First-principles data

[DFT (r2SCAN)] Ca2B6O11 (dicalcium hexaborate) [P21/c, monoclinic]: atomic volume = 9.7 Å^3/atom
[DFT (r2SCAN)] Cu1 K1 O1 [I4/mmm, tetragonal]: atomic volume = 19.5 Å^3/atom; vs observed: volume = 19.82 Å³/atom (diffraction)
[hybrid DFT (HSE06)] In1 N2 Y1 [Pna21, orthorhombic]: atomic volume = 16.6 Å^3/atom
[DFT (r2SCAN)] NiWO4 (nickel tungstate) [P21/c, monoclinic]: atomic volume = 10.8 Å^3/atom; vs observed: NiWO4 (P2/c): volume = 10.65 Å³/atom (diffraction)
[DFT (r2SCAN)] Al2 P4 Sn1 Zn1 [I-42m, tetragonal]: atomic volume = 21.5 Å^3/atom
[r²SCAN+rVV10] Tl3S2 [Pm]: atomic volume = 29.1 Å^3/atom
[DFT (r2SCAN)] C5 Sc4 [Pbam, orthorhombic]: atomic volume = 12.8 Å^3/atom
[r²SCAN+rVV10] NdZnBi2 [P4/nmm]: atomic volume = 26.8 Å^3/atom
[DFT (r2SCAN)] Ru2O5 [C2/c]: atomic volume = 10.6 Å^3/atom
[r²SCAN+U] KNaMnO2 [C2/c]: atomic volume = 17.7 Å^3/atom
[DFT (r2SCAN)] Cu7 Pd6 [P63/mmc, hexagonal]: atomic volume = 13.1 Å^3/atom
[DFT (r2SCAN)] Os1 Ta1 Ti4 [P3m1, trigonal]: atomic volume = 16.2 Å^3/atom
[DFT (r2SCAN)] Mo3 Ru1 [Pm-3n, cubic]: atomic volume = 15.2 Å^3/atom
[DFT (r2SCAN)] Ba2In2O5 (barium indate) [Pbca, orthorhombic]: atomic volume = 18.3 Å^3/atom; vs observed: Ba2In2O5 (Ima2): volume = 16.97 Å³/atom (diffraction)
[HSEsol] CuPt-ordered Ga0.5Al0.5As: atomic volume = 22.4 Å^3/atom
[r²SCAN+rVV10] Ba6NiAg2 [Amm2]: atomic volume = 38.5 Å^3/atom